[HSE03] ordered Hg0.5Zn0.5S (P3m1): theoretical band gap = 1.18 eV
[DFT (LDA)] ordered In0.25Ga0.75Se0.25S0.75 (P3m1): theoretical band gap = 1.07 eV
[DFT-PBEsol] ScAlO3 (C2/m), under uniaxial strain of -2.25% in the [100] direction: theoretical band gap = 4.19 eV
[optB88-vdW] IrCo (R-3m): theoretical band gap = 0.00 eV
[WC] ordered LiTa0.5Nb0.5O3 (R3): theoretical band gap = 3.54 eV
[DFT (LDA)] ordered SnZr0.5Ti0.5O3 (Pmm2): theoretical band gap = 1.46 eV
[DFT-PBEsol] Ti2Ta2Ru5Ni (P4mm): theoretical band gap = 0.00 eV
[DFT (LDA)] Hf2ZrSe6 (P-3m1), -2.4% biaxial strain parallel to (0001): theoretical band gap = 0.00 eV
[AM05] HfWN (Cm), [100], [001] shear strain component = +3.38%: theoretical band gap = 0.00 eV
[GW (G0W0@PBEsol)] rock-salt SrTe (Fm-3m): theoretical band gap = 2.72 eV [experiment: smallest direct gap = 3.6 eV (optical spectroscopy)]
[PBE+D3(BJ)] ordered W0.5Mo0.5Se1.75Te0.25 (P3m1): theoretical band gap = 0.62 eV
[DFT-HSE06] KScTi2O6 (I-42m): theoretical band gap = 3.50 eV
[B3LYP] Ca5As3H (P6_3/mcm), +2% biaxial strain parallel to (0001): theoretical band gap = 1.50 eV
[DFT-PBEsol] WNbAlN3 (P-6): theoretical band gap = 0.00 eV
[PBE0] CuSb4AlTe8 (C2/m): theoretical band gap = 0.16 eV
[DFT-HSE06] diamond-cubic Ge (Fd-3m), at 3 gigapascals: theoretical band gap = 0.60 eV
[rVV10] ordered W0.25Mo0.75O3 (Pm), -2.4% biaxial strain parallel to (001) (remark: doubtful): theoretical band gap = 1.05 eV
[GW (G0W0@PBE)] ordered Mg0.5Zn0.5Cl2 (P2/m): theoretical band gap = 6.48 eV
[RPBE] ordered CuIn0.5Al0.5O2 (P-3m1): theoretical band gap = 0.66 eV
[HSE06@PBE] ordered In0.25Ga0.75N (P3m1), under uniaxial strain of -1% in the [0001] direction: theoretical band gap = 1.93 eV [experiment: In0.25Ga0.75N (alloy, wurtzite, P63mc): band gap = 2.71 eV (film, spectroscopic ellipsometry)]
[DFT-PBEsol] SnSiC2 (P3m1): theoretical band gap = 0.93 eV
[DFT (LDA)] InSb3SeTe5 (Cm), in the unit cell of BiSb3SeTe5 (remark: doubtful: the gap is so narrow that the bands may be crossed or inverted): theoretical band gap = 0.06 eV
[PBE0@PBE] HfGeO4 (I41/a), at 10 GPa: theoretical band gap = 7.27 eV
[DFT-PBE] NaMoC3 (Pm-3m): theoretical band gap = 0.00 eV
[DFT-PBE] Mn2Sb (P4/nmm), [001], [110] shear strain component = +4.5% (remark: not the ground state): theoretical band gap = 0.00 eV
[GLLB-SC] MgGeO3 (Cm), uniaxial ε_[100] = +1%, ε⊥ = 0: theoretical band gap = 2.35 eV [experiment: unstrained MgGeO3 (Pbca): optical gap = 5.68 eV (polycrystal, 295 K, diffuse reflectance)]
[DFT-r2SCAN] Sr4AlNbO8 (C2/m): theoretical band gap = 2.82 eV
[WC] ordered Hf0.5Zr0.5GeO4 (I-4m2), -4.5% biaxial strain parallel to (001): theoretical band gap = 4.20 eV
[HSE06@PBE] ordered Ga0.75Al0.25As0.75Sb0.25 (Cm), [010], [100] shear strain component = +3.6%: theoretical band gap = 1.03 eV
[DFT-r2SCAN] NaCrS2 (P-3m1): theoretical band gap = 1.68 eV
[DFT-PBEsol] zircon-type ScPO4, under uniaxial strain of +0.75% in the [110] direction: theoretical band gap = 4.66 eV [experiment: unstrained ScPO4 (I41/amd): optical gap = 7.5 eV (powder, exciton peak in VUV luminescence excitation spectrum)]
[DFT-PBEsol] GaSc2B3Sb6 (P3m1): theoretical band gap = 0.00 eV